{"compound": "titanium ruthenium antimonide (Ti2Ru3Sb2)", "space_group": "R3m", "method": "r²SCAN", "cell volume per atom [Å³ per atom]": 16.8}
{"compound": "CuAg2SnTe4", "space_group": "I-42m", "method": "HSE", "cell volume per atom [Å³ per atom]": 31.0}
{"compound": "Ti-Ta-Hf-Ru compound TiTaHfRu3", "space_group": "P3m1", "method": "optB86b-vdW", "cell volume per atom [Å³ per atom]": 15.6}
{"compound": "scandium indium gallium nitride (Sc4InGaN2)", "space_group": "P-6m2", "method": "MS-PBEl", "cell volume per atom [Å³ per atom]": 16.7}
{"compound": "SbNTe", "space_group": "P2_1/c", "method": "rVV10", "cell volume per atom [Å³ per atom]": 34.5}
{"compound": "Mg-Ti-Ni compound MgTiNi2", "space_group": "Fm-3m", "method": "PET-OMat-S (machine-learned potential)", "cell volume per atom [Å³ per atom]": 13.6}
{"compound": "hafnium niobium nickel silicide (HfNbNiSi3)", "space_group": "Amm2", "method": "vdW-DF3-opt2", "cell volume per atom [Å³ per atom]": 15.3}
{"compound": "sodium lead chloride (NaPbCl3)", "space_group": "Pm", "method": "GGA-PBEsol", "cell volume per atom [Å³ per atom]": 33.5}
{"compound": "aluminum niobium oxide (AlNbO4)", "space_group": "F-43m", "method": "GGA-PBEsol", "cell volume per atom [Å³ per atom]": 23.7}
{"compound": "Y-Pt-Al-Sn compound Y3PtAl3Sn2", "space_group": "P-62m", "method": "MACE-MPA-0 (machine-learned potential)", "cell volume per atom [Å³ per atom]": 22.3}
{"compound": "Cs-Rb-Au compound Cs3RbAu4", "space_group": "Pm-3m", "method": "LDA", "cell volume per atom [Å³ per atom]": 40.2}
{"compound": "half-Heusler NbIrSn", "method": "rSCAN", "cell volume per atom [Å³ per atom]": 19.8}
{"compound": "Ag3PS4", "space_group": "Pmn2_1", "measured": "volume 21.32 Å³/atom (diffraction)", "method": "r²SCAN+D3(BJ)-ATM", "cell volume per atom [Å³ per atom]": 21.0}
{"compound": "zirconium carbide (Zr3C2)", "space_group": "P-3m1", "system": "(11-20)-plane biaxial strain: +1.5%", "method": "rev-vdW-DF2", "cell volume per atom [Å³ per atom]": 15.8}
{"compound": "zirconium aluminum oxide (Zr6AlO)", "space_group": "R-3", "method": "LDA", "cell volume per atom [Å³ per atom]": 18.7}
{"compound": "calcium lanthanum aluminum oxide (CaLa2AlO)", "space_group": "P4/mmm", "method": "LAK", "cell volume per atom [Å³ per atom]": 25.5}